Computed values

compound, symmetry, case, functional, remark, result, measured
Si, Ia-3, -, SCC-DFTB (tight binding), -, atomic volume 18.5 Å³ per atom, volume 18.26 Å³/atom (diffraction)
S3Se7Sn5, "Cm, no. 8", -, MACE-MPA-0+D3(BJ) (machine-learned potential), -, atomic volume 24.5 Å³ per atom, -
Zr5S9Se, P3m1, -, PBE+D3(BJ), -, calculated density 4.135 g/cm^3; ⟨dNN⟩ 2.565 Å; a-axis length 3.645 Å; lattice parameter c 28.75 Å; average distance from the Zr site to its 6 nearest neighbors 2.570 Å, -
AlGaO3, "R3c, no. 161", -, DFT-PBEsol, -, atomic volume 9.1 Å³ per atom, -
AgP2Se6W, "C2, no. 5", -, r2SCAN+rVV10, -, atomic volume 24.0 Å³ per atom, -
InAl2Sb3, P3m1, at 3 GPa, GW (G0W0@LDA), -, calculated Eg 1.14 eV, -
Cd7Ge, P4/mmm, on the lattice of Cd7Sn, DFT-PBEsol, doubtful, "near-Fermi-level density of states (DOS, window half-width ≈ 0.2 eV) 0.405 states/eV per atom", -
Co3PdSi4, "R3, no. 146", -, GFN1-xTB (tight binding), -, wavenumber of the lowest-lying optical phonon at the Brillouin zone centre (negative if imaginary) 121.2 cm⁻¹, -
Ba2HfTiO6, Pmm2, -, PET-OMAD-S (machine-learned potential), -, atomic volume 13.6 Å³ per atom, -
cubic CaTiO3, Pm-3m, -, DFT-PBEsol, -, calculated density 3.973 g/cm^3; ⟨dNN⟩ 2.081 Å; a-axis length 3.844 Å; average distance from the Ca site to its 12 nearest neighbors 2.718 Å, "a = 3.85 Å (cubic perovskite, pseudocubic); CaTiO3 (Pnma): density 4.1 g/cm³ (293 K)"
O6SnSr2Ti, "Fm-3m, no. 225", -, DFT-PBE, -, "νH 0.252; polycrystalline longitudinal elastic wave velocity vl 7.074 km s⁻¹; speed of sound (shear waves, polycrystal) 4.074 km s⁻¹; Debye temperature (elastic) 571.9 K", -
Al3As2P, "P3m1, no. 156", -2.4% (0001) biaxial strain, DFT (r2SCAN), -, atomic volume 21.3 Å³ per atom, -
Co2Ni2SiGe, P3m1, -, SCAN, -, "near-Fermi-level density of states (DOS, window half-width ≈ 0.2 eV) 0.480 states/eV per atom; spin polarization around the Fermi energy -7.67 %; maximum spin magnetic moment on a single atom 1.155 μB", -
Cd4Mg2Se3Te3, "P3m1, no. 156", -, PET-OMAD-S (machine-learned potential), -, wavenumber of the lowest-lying optical phonon at the Brillouin zone centre (negative if imaginary) 19.15 cm⁻¹, -
fluorite TiO2, Fm-3m, -, DFT (r2SCAN), -, formation energy per atom -3.05 eV/atom, TiO2 (phase not stated): formation enthalpy -944.7 kJ/mol (298 K)
Ba2F6OTi, "Cc, no. 9", "uniaxially strained by +3% along [010], zero transverse strain", DFT-PBEsol, -, total energy per atom referenced to zero strain 3.567 meV/atom; uniaxial tensile stress (negative in compression) 2.483 GPa, -
GaSeTeTl, "P3m1, no. 156", -2.4% (0001) biaxial strain, PBE+D3(BJ), -, "total energy per atom referenced to zero strain 6.215 meV/atom; average in-plane normal stress (+ tensile, − compressive) -1.496 GPa", -
Al4MgS8Zn, "F-43m, no. 216", -, DFT-PBEsol, -, atomic volume 18.2 Å³ per atom, -
GaN3ScY, "Imm2, no. 44", -, MS2, doubtful: it includes the strain energy of another functional's geometry, formation energy per atom -1.21 eV/atom, -
Cu2BiSbS4, P21/m, -, DFT-PBE, -, a-axis length 6.209 Å; cell length b 3.896 Å; lattice parameter c 14.49 Å; calculated density 5.552 g/cm^3; ⟨dNN⟩ 2.371 Å; β angle of the conventional unit cell 90.19 degrees, -
Al2Ir, "Fm-3m, no. 225", -, DFT (r2SCAN), -, calculated density 8.165 g/cm^3; ⟨dNN⟩ 2.533 Å; a-axis length 5.851 Å; average distance from the Ir site to its 8 nearest neighbors 2.533 Å, -
Co5Fe2MnPt4, "Pmmm, no. 47", -, DFT-PBEsol, -, atomic volume 12.4 Å³ per atom, -
BaTiS3, P4mm, -, DFT-PBEsol, -, calculated density 4.297 g/cm^3; ⟨dNN⟩ 2.534 Å; a-axis length 4.759 Å; lattice parameter c 4.800 Å; smallest separation between any titanium atom and another atom 2.273 Å, -
Hf2I3P3, "Pm, no. 6", -, MS2, doubtful: it includes the strain energy of another functional's geometry, formation energy per atom -0.44 eV/atom, -